First-principles data

According to PBEsol, CrPtO2 [C2/m] (+2% biaxial strain in the (010) plane, other dimensions held) has a mean distance to the nearest neighbour of 1.992 Å, a shortest distance from O to its first shell of neighbours of 1.974 Å and a longest distance from O to its first shell of neighbours of 2.044 Å. According to RPBE, trigonal SnGe$_{11}$ [P3m1] has a volume of 26 Å³ per atom. At the PBEsol level, Sc3InGa2N6 [Cm] (-0.75% biaxial strain in the (001) plane) shows a longest distance from Ga to its first shell of neighbours of 2.203 Å and a strain normal to the (001) plane of 0.786 %. According to PBEsol, rhombohedral AlGa$_{2}$LuS$_{6}$ [R3] (+4.5% biaxial strain in the (0001) plane) has a volume of 20 Å³ per atom. At the r²SCAN+D3(BJ)-ATM level, B1 potassium fluoride (+2% uniaxial strain along [001], other dimensions held) shows a mean electron effective mass of 0.55 electron masses. In the lab, unstrained PbTiO3 (P4mm) shows a Debye temperature of 337 K (polycrystal, calorimetric, specific heat). At the PET-OMAD-S (machine-learned potential) level, cubic lead titanate [Pm$\bar{3}$m] (on the lattice of PbZrO3) shows a longitudinal speed of sound in a polycrystal of 4.722 km/s, a transverse speed of sound in a polycrystal of 2.758 km/s and an elastic Debye temperature of 376.1 K. At the PBE level, rhombohedral Sn$_{2}$ZnMgO$_{6}$ [R3] (+3% biaxial strain in the (11-20) plane, other dimensions held) shows a calculated smallest direct gap of 1.655 eV. According to LDA, antiperovskite SnCa$_{3}$O (+2.25% uniaxial strain along [001]) has a calculated band gap of 0.0 eV. At the revTPSS level, BaSrHf2O6 [P4/mmm] shows a mean electron effective mass of 0.47 electron masses. Experiment gives SnS2 (berndtite, P-3m1) a formation enthalpy of -40 kcal/mol, or -0.578 eV/atom. At the MACE-MPA-0+D3(BJ) (machine-learned potential) level, cubic tin disulfide [Fd$\bar{3}$m] shows a formation energy of -0.6 eV per atom. Experiment gives Zr3N4 (phase not stated) a refractive index of 3.2. According to PBE, spinel zirconium(IV) nitride (remark: doubtful) has a mean electronic relative permittivity of 10.55 and a long-wavelength refractive index (mean over directions) of 3.248. According to PET-MAD-S 1.6 (machine-learned potential), tetragonal TaTiSr$_{2}$O$_{6}$ [P4/mmm] has a volume of 13 Å³ per atom. In the lab, MoSSe (P3m1) shows a band gap of 1.96 eV (film, 1 layer, 13 K, scanning tunnelling spectroscopy). At the optB88-vdW level, hexagonal MoSSe [P$\bar{6}$m2] shows a calculated band gap of 0.7 eV. According to rVV10, SiSI2 [C2/m] (+1.5% uniaxial strain along [010]) has a longest distance from S to its first shell of neighbours of 2.074 Å and a mean transverse strain of -0.717 %. At the r2SCAN level, PbZrO3 [Amm2] (-2% uniaxial strain along [010]) shows a hole mass (harmonic mean over directions) of 0.619 m_e, an energy relative to the unstrained cell of 3.621 meV/atom and a uniaxial stress, positive in tension of -3.793 GPa. According to GFN1-xTB (tight binding), tetragonal Si$_{3}$GeSn$_{2}$ [I$\bar{4}$m2] (+2.25% shear strain between [001] and [110]) has an energy relative to the unstrained cell of 1.329 meV/atom and a shear stress of 0.731 GPa.